Calculated properties

rock salt AlN, -4.5% biaxial strain in (110), no Poisson relaxation
functional: HSE06
calculated smallest direct gap: 8.187 eV
experimental value: AlN (F-43m): smallest direct gap 5.93 eV (film, spectroscopic ellipsometry)

HfSSe (R3m, #160), uniaxial [1-100] strain of +2%
functional: r2SCAN+D3(BJ)-ATM
calculated smallest direct gap: 0.605 eV

Au2S (gold sulfide) (Pn-3m, #224)
functional: HSE06@PBE
calculated smallest direct gap: 2.568 eV

In5AlP2As4 (Pm, #6)
functional: PBE0
calculated smallest direct gap: 1.481 eV

HfO2 (P42/nmc), +1% biaxial strain in the (001) plane
functional: PBE
calculated smallest direct gap: 4.595 eV
experimental value: unstrained HfO2 (phase not stated): smallest direct gap 5.9 eV

GeHf3O8 (Pmmm)
functional: HSE06
calculated smallest direct gap: 3.304 eV

Li8PbGeO8 (Amm2, #38)
functional: PBEsol0
calculated smallest direct gap: 4.148 eV

ordered Cd0.5Zn0.5S (P-4m2, #115), (110) in-plane biaxial strain of +1%
functional: PBE+D3
calculated smallest direct gap: 1.400 eV